A (010)-oriented slab of Ga₂AlNP₂ (around 7 Å in thickness, indices relative to the ordered structure's axes, outermost P exchanged for Sb) was studied in PBE+D3(BJ), where its computed band gap equals 1.50 eV.
Within GLLB-SC, a (0001)-oriented surface of alpha-Ga₂O₃ [R-3c, #167] (6.8 Å slab) is found to have a computed band gap of 5.40 eV. When bulk Ga2O3 (α, corundum, R-3c) is measured, the band gap is 5.1 eV.
Within HSE06@PBE, SnSiO4 [I-4] is found to have a computed band gap of 5.06 eV.
Within HSEsol, Al₃AsP₂O₁₂ [C2, #5] is found to have a computed band gap of 6.37 eV.
A (100)-oriented surface of TiGeSi [Fdd2, #43] (3.7 Å slab) was studied in r²SCAN, where its computed band gap equals 0.00 eV.
The (110) surface of Pb3S2Se [I4/mmm] (9.0 Å film) was studied in GGA-PBEsol, where its computed band gap equals 0.80 eV.
Within HSE06@PBE, the (111) surface of Li2O [Fm-3m] (13.4 Å film) is found to have a computed band gap of 4.32 eV. Experiment gives bulk Li2O (Fm-3m) an optical gap of 6.6 eV (optical absorption).
Within HSE06@PBE, 1T-HfS₂ [P-3m1, #164] is found to have a computed band gap of 1.73 eV. Experiment gives it a band gap of 1.96 eV (indirect).
Within PBE+D3(BJ), BaSnF₄ [P4/nmm, #129] is found to have a computed band gap of 3.56 eV.
A15 Ta3Ge [Pm-3n] was studied in GGA-PBE, where its computed band gap equals 0.00 eV. Experimentally, it has a band gap of 0 eV (A15 (Cr3Si type), a metal, no gap).
Within GGA-PBEsol, the (110) surface of TaNbRu2 [P4/mmm] (4.3 Å film) is found to have a computed band gap of 0.00 eV.
In₄GaBi₅ [I-4m2, #119] was studied in GGA-PBE, where its computed band gap equals 0.00 eV.